CdV2Sc2Mg (Cmmm, No. 65), +1.6% biaxial strain in the (001) plane by DFT (PBEsol) -> density of states within about 0.2 eV of the Fermi level 0.621 states/eV per atom, energy relative to the unstrained cell 1.875 meV/atom, mean in-plane stress, positive in tension 1.073 GPa
ordered Sn0.25Si0.75O2 (P3, No. 143), +3% biaxial strain in the (0001) plane, other dimensions held by DFT (PBEsol) -> mean distance to the nearest neighbour 1.650 Å, shortest distance from O to its first shell of neighbours 1.617 Å, longest distance from O to its first shell of neighbours 1.634 Å
ordered Hf0.5Zr0.5Se2, atomically thin sheet, on the lattice of HfZrS4 by DFT (PBEsol) -> calculated band gap 0.00 eV
SnHfGe2O8 (Cmm2, No. 35), -2.4% biaxial strain in the (010) plane by DFT-LDA -> electron effective mass 0.30 m_e
Sc4YN5 (C2/m) by r2SCAN meta-GGA -> lowest optical phonon at the zone centre (negative if imaginary) 179.3 cm⁻¹
kappa-Co3AlC (Pm-3m) by DFT (PBEsol) -> density 7.123 g/cm³, mean distance to the nearest neighbour 1.999 Å, lattice constant a 3.692 Å, mean distance from the Co site to its 2 nearest neighbours 1.846 Å
Al5PAs4 (R3m), -0.5% biaxial strain in the (0001) plane by vdW-DF-cx -> volume 22.7 Å³/atom
Hf3SnO8 (Amm2), +3.6% biaxial strain in the (001) plane, other dimensions held by DFT-LDA -> calculated smallest direct gap 2.331 eV
Zn4SSe2Te (Pm, No. 6) by DFT (PBE) -> formation energy -0.63 eV/atom
Ga2Al3As5 (R3m) by PET-OMAD-S (machine-learned potential) (remark: without LO-TO splitting) -> highest zone-center phonon 372 cm-1
CuScO2 (R-3m), on the lattice of CuInO2 by HSE06 hybrid DFT -> calculated smallest direct gap 3.814 eV [expt.: unstrained CuScO2 (3-layer polytype, R-3m): optical gap = 3.88 eV (powder, UV-vis absorption spectra)]
L10 NiCu, +3% uniaxial strain along [100] by DFT (PBE) -> volume 11.4 Å³/atom